Simulation summary

With r²SCAN+rVV10, we obtain for CoGe4Pd (R-3m) (-1% biaxial strain in the (0001) plane) a computed band gap of 0.0 eV.

With HSE06, we obtain for Cu2LaLuO2Se2 (P4mm) a computed band gap of 2.1 eV.

With evGW0@PBEsol, we obtain for AsBr2I3Sn4 (C2/m) a computed band gap of 0.8 eV.

With r²SCAN50, we obtain for HgLi4N2 (R-3m) a computed band gap of 3.7 eV.

Calculations on ordered Cd0.5Hg0.5Se (Cm) with HSE06 yield a computed band gap of 0.7 eV.

Calculations on potassium metaphosphate (R3m) with r²SCAN (remark: doubtful) yield a computed band gap of 3.8 eV.

Calculations on FrAuS (Cmcm) with r²SCAN yield a computed band gap of 2.0 eV.

Calculations on Au4CuIn (C2/m) with LDA yield a computed band gap of 0.0 eV.

Calculations on V2ZnZr3 (P4/mmm) with HISS (remark: not the ground state; doubtful) yield a computed band gap of 0.0 eV.

Calculations on ordered CdGe0.5Si0.5P2 (I-4) with HSE06 yield a computed band gap of 2.1 eV.

With HSE06, we obtain for Ba2Rh (P-3m1) a computed band gap of 0.0 eV.

With PBEsol, we obtain for B2 InPd (+2.25% uniaxial strain along [111]) a computed band gap of 0.0 eV. In experiments on unstrained InPd (B2, Pm-3m), the band gap is 0 eV (a metal, no gap).

Calculations on 4H-metallic silver (-1.2% uniaxial strain along [11-20]) with HISS yield a computed band gap of 0.0 eV. In experiments on unstrained Ag (Fm-3m), the band gap is 0 eV (a metal, no gap).

With r²SCAN, we obtain for LaMgPt2Sc (F222) a computed band gap of 0.0 eV.

With r²SCAN, we obtain for RhTi4Zr (P4/mmm) a computed band gap of 0.0 eV.

Calculations on B3KS5 (P1) (+2.4% uniaxial strain along [010]) with DD-PBE0 yield a computed band gap of 4.5 eV.